{"formula": "ScZr2N2", "sg": "Immm", "xc": "DFT (r2SCAN)", "net magnetization [μ_B/atom]": 0.0}
{"formula": "SiAs4S7", "sg": "P-3m1", "xc": "HSE06+D3", "net magnetization [μ_B/atom]": 0.0}
{"formula": "zincblende magnesium telluride", "xc": "DFT (r2SCAN)", "net magnetization [μ_B/atom]": 0.0}
{"formula": "La2SbS5", "sg": "P-1", "xc": "DFT (r2SCAN)", "net magnetization [μ_B/atom]": 0.0}
{"formula": "LaInO", "sg": "Cmcm", "xc": "hybrid DFT (HSE06)", "net magnetization [μ_B/atom]": 0.0}
{"formula": "MnCoGe", "sg": "P63mc", "experimental value": "MnCoGe (Pnma): saturation moment per atom 1.387 μB (polycrystal, 5 K, SQUID magnetometry)", "xc": "DFT (r2SCAN)", "remark": "the magnetic order is undecided", "net magnetization [μ_B/atom]": 0.0}
{"formula": "uranyl divanadate", "sg": "P21/c", "xc": "DFT (r2SCAN)", "net magnetization [μ_B/atom]": 0.0}
{"formula": "Pb4Zr3TiO12", "sg": "P1", "xc": "DFT (r2SCAN)", "net magnetization [μ_B/atom]": 0.0}
{"formula": "HgZrS2", "sg": "R-3m", "xc": "r²SCAN+rVV10", "net magnetization [μ_B/atom]": 0.0}
{"formula": "MgZn4Se5", "sg": "P3m1", "xc": "DFT (r2SCAN)", "net magnetization [μ_B/atom]": 0.0}
{"formula": "Be3As2", "sg": "P-3m1", "xc": "r²SCANh", "net magnetization [μ_B/atom]": 0.0}
{"formula": "BiSbTe2S", "sg": "R3m", "xc": "r²SCAN+rVV10", "net magnetization [μ_B/atom]": 0.0}